Computed values

## Rb2CsNbO4 (No. 121), shear strain of +3% between the [001] and [100] directions
DFT (PBEsol) results
remark: doubtful
mh* (harmonic average over directions): 2.894 m_0

## Hf2S (No. 194)
r2SCAN meta-GGA results
average volume per atom: 19.4 Å^3/atom

## In2Ga5Sb7 (No. 160)
PET-OMat-S+D3(BJ) (machine-learned potential) results
compression modulus: 47 GPa

## C4H4N8O2 (No. 14), +2.4% axial strain along [001] at fixed cross-section
r2SCAN+D3(BJ) results
remark: doubtful
mh* (harmonic average over directions): 3.579 m_0

## V2Ti2O7 (No. 227), using the Al2Ti2O7 cell parameters
HSE06 hybrid DFT results
calculated Eg: 2.39 eV

## AgInZnGeTe4 (No. 82)
DFT-LDA results
mh* (harmonic average over directions): 0.446 m_0

## antiperovskite Sr3SnO (Pm-3m)
optB88-vdW results
Hill shear modulus: 39.27 GPa
Young's modulus (Voigt–Reuss–Hill average): 93.21 GPa
C11: 97.57 GPa
C12: 25.61 GPa
C44: 41.63 GPa
VRH Poisson's ratio: 0.187

## murdochite-type Cu6PbO8, at p = 6 GPa
revTPSS results
density of states N(E) averaged over approximately EF ± 0.4 eV: 0.413 states/eV per atom

## RbCuSe (No. 194)
PET-MAD-S 1.6 (machine-learned potential) results
average volume per atom: 26.2 Å^3/atom

## YSeH (No. 187)
evGW0@PBEsol results
calculated lowest direct bandgap: 3.226 eV
median energy of optical excitations: 6.473 eV

## Zr2CrHf2Mn (No. 63), using the Zr2CrTi2Mn cell parameters
PET-OMat-S (machine-learned potential) results
Hill shear modulus: 37.58 GPa
Young's modulus (Voigt–Reuss–Hill average): 105.3 GPa
VRH Poisson's ratio: 0.401
speed of sound (longitudinal, polycrystalline): 4.600 km s⁻¹
transverse sound velocity vt of the polycrystalline aggregate: 1.873 km s⁻¹
elastic Debye temperature θD: 247.0 K

## In6GaN7 (No. 146), [1-100] axis strained uniaxially by -2.4%
GFN1-xTB (tight binding) results
average volume per atom: 16.5 Å^3/atom

## NbRhCu4 (No. 216)
DFT-LDA results
density of states N(E) averaged over approximately EF ± 0.2 eV: 0.330 states/eV per atom

## Ge2Sb2Se5 (P-3m1), P-3m1 order with 29% unlike pairs
HSE06 hybrid DFT results
calculated Eg: 0.46 eV

## LaInCdTeSe2 (No. 6)
r2SCAN meta-GGA results
theoretical density: 5.296 g/cm^3
average distance from each atom to its closest neighbor: 2.888 Å
lattice constant a: 9.195 Å
unit-cell edge length b: 4.464 Å
length of lattice vector c: 10.20 Å
conventional unit-cell parameter β: 102.7 degrees

## Pt3ZnSb2 (Cmcm)
MACE-MPA-0 (machine-learned potential) results
average volume per atom: 19.8 Å^3/atom

## cubic Y2O3
r2SCAN meta-GGA results
mh* (harmonic average over directions): 2.670 m_0

## PdMn (No. 123)
WC results
total magnetic moment per atom: 0.00 μB/atom

## Sr2ZrHfO6 (Fm-3m)
r2SCAN meta-GGA results
formation energy: -3.58 eV atom⁻¹

## NiZn3Mn8O16 (No. 115)
PBE+U results
maximum atom-resolved spin moment: 3.860 μ_B

## EuCu2Al (No. 166)
HSE06 hybrid DFT results
compression modulus: 51 GPa

## InN (No. 136)
r2SCAN meta-GGA results
average volume per atom: 16.4 Å^3/atom
lab value: InN (P63mc): volume = 15.39 Å³/atom (diffraction)

## Mn2PbAl (P4/mmm)
HLE17 results
density of states N(E) averaged over approximately EF ± 0.2 eV: 0.800 states/eV per atom
mean magnitude of the group velocity on the Fermi surface: 3.644 10⁵ m/s
spin polarization around the Fermi energy: -55.59 %

## ordered AlP0.5As0.5 (No. 31), [010] axis strained uniaxially by +2.4%
MACE-MPA-0 (machine-learned potential) results
E_strained − E_unstrained: 4.186 meV atom⁻¹
uniaxial normal stress (compression negative): 2.584 GPa

## NbAg2 (No. 71)
MACE-MPA-0 (machine-learned potential) results
min. optical phonon freq. at Γ (imag. as negative): 87.22 cm⁻¹

## Hf2VS5Te (No. 156)
r2SCAN+rVV10 results
average volume per atom: 21.9 Å^3/atom

## Zr2Si (P4/nmm)
PET-MAD-S 1.6 (machine-learned potential) results
Hill shear modulus: 48.02 GPa
Young's modulus (Voigt–Reuss–Hill average): 125.7 GPa
C11: 133.5 GPa
C12: 103.2 GPa
C13: 74.78 GPa
C33: 226.6 GPa

## ZrMo2O8 (No. 12)
r2SCAN+D3(BJ) results
lattice constant a: 9.780 Å
unit-cell edge length b: 6.018 Å
length of lattice vector c: 5.446 Å
theoretical density: 4.271 g/cm^3
average distance from each atom to its closest neighbor: 1.790 Å
conventional unit-cell parameter β: 94.20 degrees
lab value: ZrMo2O8 (monoclinic, C2/c): density = 4.771 g/cm³ (powder, X-ray density, X-ray diffraction)

## Sc2TiZnN (No. 123), [001] axis strained uniaxially by -4.5%
HSE06 hybrid DFT results
calculated Eg: 0.00 eV

## Nb6AgHg3 (No. 38)
HSE06 hybrid DFT results
density of states N(E) averaged over approximately EF ± 0.2 eV: 0.377 states/eV per atom

## CaMg2S3 (No. 12)
r2SCAN meta-GGA results
calculated Eg: 3.60 eV

## SnSSe (R3m)
HSE06+D3(BJ) results
remark: doubtful: it relaxed to a cell whose proportions differ from the given one's by over 8%
average volume per atom: 22.5 Å^3/atom